DFT results

| formula | space group | system | method | remark | result | lab value |
|---|---|---|---|---|---|---|
| NdSn2Pb | P4/mmm | - | PET-OMat-S (machine-learned potential) | - | bulk modulus K 50 GPa | - |
| BaB3C5 | Amm2 | - | SevenNet-l3i5 (machine-learned potential) | - | lowest ω_opt(Γ) (< 0 if imaginary) 84.83 cm⁻¹ | - |
| BiSbSe2Te | R3m | - | PBE+D3(BJ) | - | theoretical Eg 0.36 eV | BiSbSe2Te (tetradymite solid solution, R-3m): band gap 0.3 eV (77 K, scanning tunneling spectroscopy) |
| PtInAl | F-43m | +2.4% biaxial strain in the (001) plane | PET-OMat-S (machine-learned potential) | - | cell volume per atom 20.5 Å3/atom | - |
| MgGe2Br6 | P-3m1 | - | HSE | - | theoretical Eg 3.10 eV | - |
| CdAg | Pm-3m | - | PBE+D3 | without LO-TO splitting | highest Γ-point phonon frequency 117 cm⁻¹ | - |
| InScN2 | P3m1 | +1% uniaxial strain along [1-100] | GGA-PBEsol | - | lowest ω_opt(Γ) (< 0 if imaginary) 122.4 cm⁻¹; mean high-frequency relative permittivity 6.976 | - |
| MgZn4S5 | R3m | at 8 GPa | LDA | - | harmonic mean of the directional hole effective masses 0.439 m_e | - |
| FeCo3Pt2 | P3m1 | - | GGA-PBE | - | N(E) within ~0.4 eV of EF 0.996 states/eV per atom; electron spin polarization in an energy window around EF -42.34 %; largest local spin magnetic moment μ_spin 2.867 μB | - |
| Cs2MnS2 | Ibam | - | r2SCANh | - | theoretical Eg 2.94 eV | - |
| CdGeS2 | I4/mcm | - | PBE+D3(BJ) | - | cell volume per atom 25.0 Å3/atom | - |
| Ag2BC2 | I4/mmm | - | r²SCAN | - | N(E) within ~0.2 eV of EF 0.345 states/eV per atom | - |
| WMo3S5Se3 | Pm | +4.5% shear strain between [010] and [001] | PET-OMat-S+D3(BJ) (machine-learned potential) | - | lowest ω_opt(Γ) (< 0 if imaginary) 21.70 cm⁻¹ | - |
| RhCo | P-6m2 | - | WC | doubtful: it includes the strain energy of another functional's geometry | energy relative to the P63/mmc ordering -8.554 meV/atom | - |
| h-BN | - | +0.75% uniaxial strain along [1-100] | GFN1-xTB (tight binding) | - | cell volume per atom 9.2 Å3/atom | unstrained BN (P63/mmc): volume 9.04 Å³/atom (diffraction) |
| HfTiO4 | P2_1 | +3% uniaxial strain along [001] | PBE0 | - | theoretical Eg 4.89 eV | HfTiO4 (orthorhombic, Pbcn): optical gap 3.42 eV (film, as deposited, indirect allowed transition, XPS Hf:Ti 0.48:0.52, optical absorption) |
| Ti5Mn2C3 | R-3m | - | GGA-PBE | - | cell parameter a 3.025 angstrom; unit cell dimension c 48.09 angstrom | - |
| La2YAlO6 | P-6m2 | - | r²SCAN | doubtful | harmonic mean of the directional hole effective masses 2.353 m_e | - |
| Ru4Ge3C | R3 | +1.5% uniaxial strain along [0001] | optB88-vdW | - | cell volume per atom 14.3 Å3/atom | - |
| BaPbHf2O6 | P4/mmm | - | GGA-PBE | - | volumetric mass density 9.090 g/cm3; avg. NN distance rNN 2.257 angstrom; cell parameter a 4.177 angstrom; unit cell dimension c 8.349 angstrom; average nearest-neighbor distance at the 6-coordinate Hf site 2.088 angstrom | - |
| HgZnSSe | R3m | +3% biaxial strain in the (0001) plane | PET-OMat-S (machine-learned potential) | - | cell volume per atom 26.2 Å3/atom | - |
| Co4NiSi10 | I4/mmm | -2% biaxial strain in the (110) plane | GGA-PBEsol | - | (110) out-of-plane strain 2.619 % | - |
| TaVC2 | P4/mmm | - | GGA-PBEsol | - | N(E) within ~0.2 eV of EF 0.491 states/eV per atom; mean Fermi speed 5.310 10⁵ m/s; G_VRH 228.8 GPa; Hill-averaged Young's modulus 557.0 GPa; stiffness matrix element C11 632.6 GPa; stiffness matrix element C12 235.5 GPa | - |
| MgZnIn4N4F4 | F-43m | - | SevenNet-0 (machine-learned potential) | - | cell volume per atom 14.6 Å3/atom | - |